Computed values

formula, space group, case, experiment, theory, remark, result
CuVOTe, P4/nmm, -0.5% biaxial strain in the (001) plane, -, PBEsol, -, V/N 15 Å³ per atom
Pb3CdSe2Te2, "R3m, #160", +2.25% shear strain between [11-20] and [1-100], -, GFN1-xTB (tight binding), -, elastic strain energy 1.233 meV per atom; stress in shear 0.631 GPa
Ni3Ag2CuSn2, "Pmm2, #25", -, -, LAK, doubtful: it includes the strain energy of another functional's geometry, ΔHf 0.2 eV per atom
ordered Mg0.5Zn0.5Se, "P3m1, #156", +0.75% uniaxial strain along [11-20], -, RPBE+D3, -, me* 0.14 m_0
Zn2SSe, P3m1, -0.75% biaxial strain in the (0001) plane, -, LDA, -, static εr 9
SrZnSi2O6, "C2/c, #15", -, -, rigid-ion Morse (force field), without LO-TO splitting, highest Γ-point phonon frequency 959 cm⁻¹
GeZn3O4, "P4/mmm, #123", -, -, PBEsol, -, ΔHf -1.1 eV per atom
CdHgSSe, P3m1, -0.8% uniaxial strain along [0001], -, Stillinger-Weber (force field), -, V/N 26 Å³ per atom
AuAgTe4, P2/c, "+1.5% uniaxial strain along [010], other dimensions held", "unstrained AuAgTe4 (P2/c): highest zone-centre phonon 158 cm⁻¹ (300 K, polarized Raman)", PET-OMAD-S+D3(BJ) (machine-learned potential), doubtful: it relaxed to a cell whose proportions differ from the given one's by over 8%; without LO-TO splitting, highest Γ-point phonon frequency 150 cm⁻¹
HgGeTe2, -, freestanding sheet, -, RPBE, doubtful, CBM depth below vacuum 4.8 eV
alpha-SnSe, -, "+1.5% uniaxial strain along [100], other dimensions held", -, rev-vdW-DF2, -, average nearest-neighbor distance 2.784 Å; shortest Se nearest-neighbour distance 2.784 Å; distance from selenium to the furthest atom in its first coordination sphere 2.841 Å
WSbF, P-6m2, at 1 GPa, -, LDA (VWN), -, DOS within ~0.2 eV of EF 1.071 states/eV per atom